[vdW-DF-cx] Ga4TeSe3 [P3m1]: volume = 25.9 Å³ per atom
[DFT-r2SCAN] Mg3 Pd4 Sb1 [#229]: volume = 16.3 Å³ per atom
[DFT-r2SCAN] C1 Si1 [#61]: volume = 10.4 Å³ per atom [lab value: C1 Si1 (R3m): volume 10.35 Å³/atom (diffraction)]
[DFT-r2SCAN] Na4Sn2Si3O12 [R-3c]: volume = 12.3 Å³ per atom